formula & space group & system & functional & remark & volume [Å³/atom] & expt. \\
\hline
PtAg5 & P-62m & - & DFT (r2SCAN) & - & 16.9 & - \\
orthorhombic Ta$_{2}$TiVSi$_{4}$ & Pmm2 & - & PET-OMAD-S (machine-learned potential) & - & 14.7 & - \\
tetragonal GeP & I4mm & - & DFT (LDA) & - & 17.2 & GeP (C2/m): volume 20.75 Å³/atom (90 K, diffraction) \\
Sc3Al4Ge2 & P-62m & - & DFT (LDA) & - & 17.0 & - \\
tetragonal Fe$_{2}$RuGa$_{3}$ & P4/mmm & - & hybrid DFT (HSE06) & doubtful: it relaxed to a cell whose proportions differ from the given one's by over 8% & 13.8 & - \\
magnetite (Fe$_{3}$O$_{4}$) & Fd-3m & at 15 GPa & DFT (r2SCAN) & - & 10.1 & Fe3O4 (Fd-3m) at ambient pressure: volume 10.58 Å³/atom (diffraction) \\
trigonal Cd$_{4}$HgZnTe$_{6}$ & P3m1 & - & hybrid DFT (HSE06) & - & 34.3 & - \\
CrSi2 & Fddd & +1% biaxial strain in the (001) plane & rev-vdW-DF2 & - & 12.0 & unstrained CrSi2 (P6422): volume 12.02 Å³/atom (diffraction) \\
monoclinic CdInGaSe$_{2}$Te$_{2}$ & C2 & +2.4% uniaxial strain along [001] & AM05 & - & 31.2 & - \\
orthorhombic SrPdH$_{4}$ & Immm & - & hybrid DFT (HSE06) & - & 12.5 & - \\
monoclinic Sn$_{5}$Ge$_{4}$C$_{3}$ & Cm & - & DFT (r2SCAN) & - & 20.9 & - \\
cubic Ba$_{2}$HfTaO$_{6}$ & Fm-3m & - & PET-OMAD-S (machine-learned potential) & - & 13.9 & - \\
C40 TaGe$_{2}$ & - & - & PET-OMat-S (machine-learned potential) & - & 16.5 & volume 15.79 Å³/atom (diffraction) \\
trigonal Pb$_{2}$CdS$_{2}$Se & P-3m1 & at 1 GPa & PET-OMat-S (machine-learned potential) & - & 25.3 & - \\
TiAl3-type Pd$_{3}$In & I4/mmm & +0.75% uniaxial strain along [110] & DFT (r2SCAN) & - & 16.0 & - \\
MgSc3Ru2 & P4/mmm & - & DFT-PBEsol & - & 18.4 & - \\